Simulation summary

GeMg2O6Ti [R3] was studied in HSEsol, where its computed largest spacing between adjacent energy levels near the Fermi level equals 4.985 eV and its computed gap between the highest occupied and lowest unoccupied levels equals 4.985 eV.
A neutral Se vacancy defect (next to 3 W) in MoSe4W [P-6m2] ((0001)-oriented, in-plane biaxial strain of -1.6%, supercell size 24 atoms) was studied in HSE06@PBE, where its computed largest spacing between adjacent energy levels near the Fermi level equals 1.219 eV and its computed gap between the highest occupied and lowest unoccupied levels equals 1.219 eV. Measurements on Mo0.5W0.5Se2 (monolayer, P63/mmc) find an optical gap of 1.57 eV (monolayer, 300 K, photoluminescence).
A neutral Ge vacancy defect in phenacite-type Ge3N4 (28 atoms per supercell) was studied in optB86b-vdW, where its computed largest spacing between adjacent energy levels near the Fermi level equals 0.814 eV and its computed gap between the highest occupied and lowest unoccupied levels equals 0.000 eV.
Within PBE+D3(BJ), S3Sb2 [C2/m] is found to have a computed largest spacing between adjacent energy levels near the Fermi level of 0.876 eV and a computed gap between the highest occupied and lowest unoccupied levels of 0.876 eV. Measurements on S3Sb2 (Pnma) find a band gap of 1.7 eV (0 K).
A Pb-for-In substitution in F3In [R-3c] (1/8 substitution) was studied in rVV10, where its computed largest spacing between adjacent energy levels near the Fermi level equals 2.127 eV and its computed gap between the highest occupied and lowest unoccupied levels equals 0.096 eV. As measured, undoped F3In (R-3c) has a band gap of 8.2 eV.
Within RPBE, a neutral K vacancy defect in BBe2F2KO3 [R32] (36 atoms per supercell) is found to have a computed largest spacing between adjacent energy levels near the Fermi level of 6.857 eV and a computed gap between the highest occupied and lowest unoccupied levels of 0.000 eV. Measurements on undoped BBe2F2KO3 (R32) find an optical gap of 8.43 eV (UV absorption edge).
A neutral O vacancy defect in argutite (GeO2) (24 atoms per supercell) was studied in LDA, where its computed largest spacing between adjacent energy levels near the Fermi level equals 1.396 eV and its computed gap between the highest occupied and lowest unoccupied levels equals 1.396 eV. When undoped GeO2 (rutile, P42/mnm) is measured, the band gap is 4.68 eV (10 K, optical absorption).
Neutral Li in an interstitial position in cotunnite-type H2Sr [Pnma] (24 atoms per supercell) was studied in r²SCAN (remark: doubtful: the moment doesn't fit the electron count, so bands are partly filled on this k-mesh), where its computed largest spacing between adjacent energy levels near the Fermi level equals 3.436 eV and its computed gap between the highest occupied and lowest unoccupied levels equals 0.000 eV.
Within HSE06, a Ga-for-Si substitution in Ge3N8Si3 [R3] (1/6 substitution) is found to have a computed largest spacing between adjacent energy levels near the Fermi level of 3.495 eV, a computed gap between the highest occupied and lowest unoccupied levels of 0.000 eV, a net spin magnetization integrated over the cell of 1 Bohr magnetons and a highest spin moment of any atom of 0.174 Bohr magnetons.
Br2Li4Se2Sr [P4/mmm] was studied in LDA, where its computed largest spacing between adjacent energy levels near the Fermi level equals 2.498 eV and its computed gap between the highest occupied and lowest unoccupied levels equals 2.498 eV.
B substituting for Si (site 4 of 4) in SiGe [P3m1] (1 in 16) was studied in PBEsol, where its computed largest spacing between adjacent energy levels near the Fermi level equals 0.214 eV and its computed gap between the highest occupied and lowest unoccupied levels equals 0.000 eV. In experiments on Si0.5Ge0.5 (alloy, amorphous), the optical gap is 1.45 eV (film, hydrogenated a-Si,Ge:H, about 50 at.% Ge, glow discharge, Tauc plot).
W2Mo2Se7Te [Pm] was studied in PBE0, where its computed largest spacing between adjacent energy levels near the Fermi level equals 2.040 eV and its computed gap between the highest occupied and lowest unoccupied levels equals 2.040 eV.